DFT results

Fe2O5P (space group C2/c); r²SCAN+U; maximum integrated spin magnetization within an atomic sphere 3.93 μ_B; avg. spin splitting (VBM − 1 eV to VBM) 0.192 eV; average spin splitting in the lowest 1 eV of unoccupied states 0.23 eV; energy difference E_non-AM − EAM between the most stable non-altermagnetic and altermagnetic orders 27 meV per magnetic atom [measured: Fe2O5P (Pnma): ordered moment = 4.22 μB (for Fe, the larger of two iron sites, at 12.1 K)]
AlZrCo2 (space group Fm-3m); DFT-r2SCAN; maximum integrated spin magnetization within an atomic sphere 1.26 μ_B
CrRhP (space group Pnma); DFT-r2SCAN; maximum integrated spin magnetization within an atomic sphere 3.14 μ_B; energy difference E_non-AM − EAM between the most stable non-altermagnetic and altermagnetic orders -53 meV per magnetic atom
InNi2U2 (space group P4/mbm); DFT-r2SCAN; maximum integrated spin magnetization within an atomic sphere 1.98 μ_B; energy difference E_non-AM − EAM between the most stable non-altermagnetic and altermagnetic orders -7.1 meV per magnetic atom
GdSI (space group Pmmn); r²SCAN+rVV10; maximum integrated spin magnetization within an atomic sphere 6.97 μ_B
Mg4Sc5La (space group P4/mmm); DFT-r2SCAN; maximum integrated spin magnetization within an atomic sphere 0.43 μ_B
AlCo5Sc12 (space group Immm); DFT-r2SCAN; maximum integrated spin magnetization within an atomic sphere 1.20 μ_B
Fe2CeCs2O6 (space group R-3m); r²SCAN+U; maximum integrated spin magnetization within an atomic sphere 3.57 μ_B
Rh6Cr5Ge (space group Immm); DFT-r2SCAN; maximum integrated spin magnetization within an atomic sphere 2.92 μ_B
Pd2Co2Zr2HfAs4 (space group Pm); DFT-r2SCAN; maximum integrated spin magnetization within an atomic sphere 0.85 μ_B
FeMn4Hf5 (space group P4/mmm); DFT-r2SCAN; maximum integrated spin magnetization within an atomic sphere 3.00 μ_B
Ba2CaReO6 (space group P-1); DFT-r2SCAN; maximum integrated spin magnetization within an atomic sphere 0.38 μ_B